crystal; symmetry; case; method; remark; result; expt.
Mo2NbO6Ti; R3; 10 GPa; HSE06; -; magnetization M 0.30 Bohr magnetons per atom; -
Br2I4NbRb2; I4/mmm; -; HSE06; doubtful: it includes the strain energy of another functional's geometry; E_form -1.22 eV atom⁻¹; -
In4NiPd; P4/mmm; -; PET-OMat-S (machine-learned potential); -; E_form -0.26 eV atom⁻¹; -
NaO8P3; C2/m; -3% strain applied along the [001] axis; QSGW; -; computed minimum direct band gap 9.761 eV; -
β-Ge2Mo; I4/mmm; -; WC; -; volume 14.9 Å^3/atom; Ge2Mo (Pnma): volume = 15.65 Å³/atom (diffraction)
SnTi2; P63/mmc; +1.2% shear, axes [1-100] and [0001]; PBEsol; doubtful: the average over energy may be far from the value at the Fermi level itself, and can even change the other way; near-Fermi-level density of states (DOS, window half-width ≈ 0.2 eV) 0.606 states/eV per atom; -
C4H4N2O3; P-1; at 3 GPa; rVV10; -; volume 8.0 Å^3/atom; C4H4N2O3 (P-1) at ambient pressure: volume = 9.08 Å³/atom (150 K, diffraction)
HfTiO4; P-421m; +0.5% biaxial strain in the (001) plane; r2SCAN; doubtful; me* 3.61 m_e; -
FeNi3S4; P-43m; -; PBEsol+SOC; -; "near-Fermi-level density of states (DOS, window half-width ≈ 0.2 eV) 0.582 states/eV per atom; largest atomic spin magnetic moment 0.647 μB; magnitude of the largest atomic orbital magnetic moment 0.009 μB"; -
Au2BaSe4V; I222; treated as non-magnetic; PBEsol; -; "near-Fermi-level density of states (DOS, window half-width ≈ 0.4 eV) 0.635 states/eV per atom; ΔE with respect to the FM-initialized state 155.6 meV per V atom"; -
Sn5C3Ge2; P3m1; -; PBEsol; -; near-Fermi-level density of states (DOS, window half-width ≈ 0.2 eV) 0.170 states/eV per atom; -
La2MgTe4; R-3m; -; rev-vdW-DF2; -; bulk modulus B0 26 GPa; -